Within optB86b-vdW, tetragonal scheelite bismuth vanadate (space group I4_1/a) is found to have a volume per atom of 12.8 Å³ per atom. In the lab, BiVO4 (Pbcn) shows a volume of 13.44 Å³/atom (diffraction).
tetragonal AgZr2 (space group I4/mmm) was studied in vdW-DF3-opt2, where its lattice parameter along the a axis equals 3.232 angstrom and its lattice parameter c equals 12.013 angstrom. In the lab, it shows a = 3.246, c = 12.004 Å (MoSi2 type).